DFT results

Within GGA-PBEsol, the Co-Mn compound CoMn (R-3m, #166) (remark: doubtful) is found to have a density of states within about 0.2 eV of the Fermi level of 1.684 states/eV per atom, a mean Fermi velocity of 3.188 10⁵ m/s and a largest spin moment on one atom of 0.000 μB.

Within GGA-PBE, the lithium strontium iridium oxide LiSr3IrO6 (R-3c, #167) (biaxial ε∥ = +1%, (0001) plane) is found to have a magnetic moment of 0.18 μB/atom.

SbAlPAs (R3m, #160) was studied in GGA-PBEsol, where its density of states within about 0.2 eV of the Fermi level equals 0.355 states/eV per atom.

Within PBEsol+D4, the zinc indium telluride Zn3In2Te6 (P3m1, #156) is found to have a volume of 29.7 Å³/atom.

Within PET-OMAD-S (machine-learned potential), YScAlN3 (P3m1) is found to have a formation energy of -1.64 eV/atom.

Within rSCAN, ordered NbGa0.75Al0.25 (Pmmm, #47) is found to have a density of states within about 0.2 eV of the Fermi level of 0.449 states/eV per atom.

Within PET-OMAD-S (machine-learned potential), the Ru-Cu compound RuCu (Pm-3m, #221) is found to have a formation energy of 0.48 eV/atom.

Within GGA-PBEsol, HfSnO4 (Cmmm) is found to have a theoretical band gap of 2.29 eV.

Within PET-OMat-S (machine-learned potential), TiSiC2 (P3m1, #156) is found to have a shear modulus (Hill average) of 72.31 GPa, a Young's modulus (Hill average) of 190.7 GPa, an elastic constant C11 of 323.8 GPa, an elastic constant C12 of 104.7 GPa, an elastic constant C13 of 92.20 GPa and an elastic constant C33 of 351.4 GPa.

the tantalum titanium silicide TaTi3Si4 (Pmmm, #47) was studied in PET-MAD-S 1.6 (machine-learned potential), where its formation energy equals -0.45 eV/atom.

Within MACE-MPA-0 (machine-learned potential), ordered In0.25Ga0.75P (R3m, #160) is found to have a formation energy of -0.35 eV/atom.

Within GGA-PBE, the iron zinc germanide Fe6ZnGe (P2/m, #10) is found to have a density of 7.996 g/cm³, a mean distance to the nearest neighbour of 2.469 Å, a lattice constant a of 2.557 Å, a lattice constant b of 7.912 Å, a lattice constant c of 4.964 Å and a β of the conventional cell of 102.0 °.

Within GGA-PBE, the tungsten molybdenum nitride WMo5N6 (C2/m, #12) is found to have a volume of 10.1 Å³/atom.

InS (indium(II) sulfide) (P6_3/mmc, #194) (P = 1.5 GPa) was studied in LDA, where its volume equals 25.1 Å³/atom. Measurements on InS (Pnnm) at ambient pressure find a volume of 23.29 Å³/atom (diffraction).

Cs3Bi (tricesium bismuthide) (P6_3/mmc, #194) was studied in PET-MAD-S 1.6 (machine-learned potential), where its formation energy equals -0.43 eV/atom.

GaB2As2P (Amm2, #38) was studied in r²SCAN+rVV10, where its density equals 3.768 g/cm³, its mean distance to the nearest neighbour equals 1.974 Å, its lattice constant a equals 7.423 Å, its lattice constant b equals 3.474 Å, its lattice constant c equals 18.60 Å and its mean distance from the As site to its first shell of neighbours equals 1.962 Å.

Within PBE+D3, rock-salt strontium monoxide (P = 20 GPa) (remark: doubtful; without LO-TO splitting) is found to have a highest zone-center phonon of 294 cm-1. Measurements on SrO (Fm-3m) at ambient pressure find a highest zone-centre phonon of 224.2 cm⁻¹ (TO mode).

Within r²SCAN+D3(BJ), SnSSe (P63mc) (+1.5% biaxial strain in the (0001) plane) is found to have a theoretical band gap of 0.79 eV. Experimentally, SnSSe (alloy, P-3m1) has a band gap of 1.59 eV (nanostructure, diffuse reflectance).

Within LDA (VWN), the chromium tantalum telluride CrTaTe4 (P2/m, #10) (in the ferromagnetic phase) is found to have a density of states within about 0.4 eV of the Fermi level of 0.509 states/eV per atom, a spin polarisation near the Fermi level of 6.48 % and a largest spin moment on one atom of 2.569 μB.

Within GGA-PBE, NaNbO3 (sodium metaniobate) (R3c, #161) (ε_[0001] = -0.75%, uniaxial) (remark: doubtful) is found to have a hole mass (harmonic mean over directions) of 3.003 m_e.

Within SevenNet-l3i5 (machine-learned potential), rock-salt rubidium iodide (Fm-3m, #225) is found to have a volume of 52.6 Å³/atom. Experimentally, RbI (Fm-3m) has a volume of 49.21 Å³/atom (diffraction).

the Li-Hg compound Li3Hg (Fm-3m, #225) was studied in GGA-PBEsol, where its lattice constant a equals 6.490 Å, its density equals 5.379 g/cm³, its mean distance to the nearest neighbour equals 2.810 Å, its shortest distance from Hg to its first shell of neighbours equals 2.810 Å and its longest distance from Hg to its first shell of neighbours equals 2.810 Å. Experimentally, Li3Hg (Fm-3m) has a = 6.561 Å (BiF3 type (D03)).

alpha′-CoFe was studied in r²SCAN, where its density of states within about 0.2 eV of the Fermi level equals 0.363 states/eV per atom, its spin polarisation near the Fermi level equals -23.84 %, its shear modulus (Hill average) equals 112.6 GPa, its Young's modulus (Hill average) equals 283.7 GPa, its elastic constant C11 equals 301.2 GPa and its elastic constant C12 equals 144.8 GPa.

Within HSE06@PBE, KGeI3 (Pm-3m) is found to have a theoretical smallest direct gap of 0.792 eV.

Within r²SCAN, Ga3AsSb2 (Imm2, #44) is found to have a volume of 26.7 Å³/atom.

Within GGA-PBE, the hafnium titanium niobium nitride HfTi2Nb2N5 (R3m, #160) is found to have a formation energy of -1.44 eV/atom.

rutile SnO2 (P42/mnm) (-1.2% biaxial strain in the (110) plane) was studied in r²SCAN+D3(BJ), where its lowest optical phonon at the zone centre (negative if imaginary) equals 93.24 cm⁻¹.

Within GGA-PBE, the ruthenium cobalt platinum silicide RuCoPtSi6 (Imm2, #44) ((100) in-plane biaxial strain of +1%, no out-of-plane cell relaxation) is found to have a mean distance to the nearest neighbour of 2.376 Å, a shortest distance from Ru to its first shell of neighbours of 2.457 Å and a longest distance from Ru to its first shell of neighbours of 2.476 Å.

Within PET-OMAD-S (machine-learned potential), a sheet of GeSe (+1.2% uniaxial strain along a shortest lattice vector) is found to have a lowest optical phonon at the zone centre (negative if imaginary) of 71.86 cm⁻¹.

Within MACE-MPA-0 (machine-learned potential), the Ni-W compound NiW3 (Fm-3m, #225) (remark: without LO-TO splitting) is found to have a highest zone-center phonon of 148 cm-1.

Within LDA, CdFeSb2S2 (Pm, #6) is found to have a mean distance from the Fe site to its 6 nearest neighbours of 2.383 Å.

ordered CoGe0.25Si0.75 (R3, #146) (P = 3 GPa) was studied in GGA-PBE, where its lowest optical phonon at the zone centre (negative if imaginary) equals 179.1 cm⁻¹.